ordered Ga0.5Al0.5P(11-20) surface (P3m1), t_film = 3.8 Å
functional: r2SCAN
ionization potential: 6.09 eV

Ge4Te3S (Pm-3m)
functional: MACE-MPA-0 (machine-learned potential)
shear modulus (Hill average): 33.65 GPa
Young's modulus (Hill average): 83.51 GPa
highest zone-centre vibration of the computed cell: 104.2 cm⁻¹
Poisson's ratio (Hill average): 0.241
longitudinal speed of sound in a polycrystal: 4.146 km/s
transverse speed of sound in a polycrystal: 2.423 km/s

ordered TiSi0.5Ge0.5 (Pmma)
functional: PBEsol
density of states within about 0.4 eV of the Fermi level: 0.687 states/eV per atom

GeSi2N4 (P21/m), carbon-on-nitrogen substitution (site 2 of 4), 12.5% C doping
functional: r2SCAN
net spin moment of the cell: 1 μB
largest spin moment on one atom: 0.383 μB

BN (Fmm2)
functional: HSE06@PBE
calculated smallest direct gap: 5.918 eV
experimental value: BN (hexagonal (h-BN), P63/mmc): smallest direct gap 6.45 eV (film, doped, 300 K, photocurrent excitation spectroscopy)

Al3AsSb2 (P3m1), neutral Al vacancy (site 3 of 6), 48-atom cell, from the pure elements
functional: r2SCAN
remark: doubtful: it includes the strain energy of another functional's geometry
formation energy: 3.06 eV

AuAg12In3 (Pmmm), Cd substituting for Ag (site 5 of 5), 4.17% Cd
functional: r2SCAN
density of states within about 0.4 eV of the Fermi level: 0.275 states/eV per atom

BaPbH6 (R-3m)
functional: PBEsol
lattice constant a: 7.239 Å
lattice constant c: 6.961 Å
density: 5.528 g/cm³
mean distance to the nearest neighbour: 2.044 Å
shortest distance between two atoms: 1.956 Å

ordered K0.8Na0.2Cl (C2/m), neutral vacancy on the potassium sublattice (site 2 of 2), 30-atom cell, chemical potentials of the pure elements
functional: PBE+D3(BJ)
remark: doubtful: it includes the strain energy of another functional's geometry
formation energy: 5.44 eV

MnFeAl2(110) surface (P4/mmm), t_film = 6.1 Å
functional: PBEsol
net magnetic moment: 1.03 μB per atom

Na4Li2ZnGa2 (Cm)
functional: PET-OMat-S (machine-learned potential)
volume: 23.9 Å³ per atom

rock-salt AgCl(001) surface, t_film = 16.3 Å
functional: PBE0@PBE
calculated band gap: 3.22 eV
experimental value: bulk AgCl (NaCl structure, Fm-3m): band gap 3.25 eV (indirect, at low temperature)

wurtzite MgTe(10-10) surface, t_film = 8.0 Å
functional: PET-MAD-S 1.6 (machine-learned potential)
surface energy: 0.33 J/m²

Mg3ICl5 (P31m), sheet, 2 layers
functional: HSE06@PBE
calculated smallest direct gap: 6.011 eV

Zr3NbMo2N6 (Cm)
functional: r2SCAN
volume: 11.5 Å³ per atom

Be2YNbSi2 (P-3m1), with +2% equibiaxial strain parallel to (0001) in the ordered crystal's frame
functional: PBEsol
density of states within about 0.4 eV of the Fermi level: 0.271 states/eV per atom

SnWO5 (Pmc21)
functional: PBEsol
remark: doubtful
hole mass (harmonic mean over directions): 2.490 m_e

MnSSe (P2/m)
functional: rev-vdW-DF2
mean spacing of the layers: 5.635 Å

ScCu3In2O6(010) surface (C2/m), t_film = 14.8 Å
functional: PBE
electron affinity: 3.67 eV

ordered Ta0.75Nb0.25N (Pmm2), molybdenum-on-tantalum substitution (site 2 of 3), site fraction 1/12
functional: PBE
substitution energy: 1.49 eV

Cd2Sn2AsP3 (C2), neutral antisite arsenic on the cadmium sublattice, 32-atom supercell
functional: r2SCAN
mean outward shift of the defect site's first shell of neighbours: -0.051 Å
largest shift of a host atom: 0.306 Å

Heusler TiRu2Al(110) surface (Fm-3m), t_film = 8.5 Å
functional: LDA
calculated band gap: 0.00 eV

In, thin film exposing the (001) face, approx. thickness 12 Å, Sc instead of the outermost In
functional: PBE
work function: 3.14 eV

Ti2TaHfSi4 (Pmmm)
functional: AM05
volume: 15.1 Å³ per atom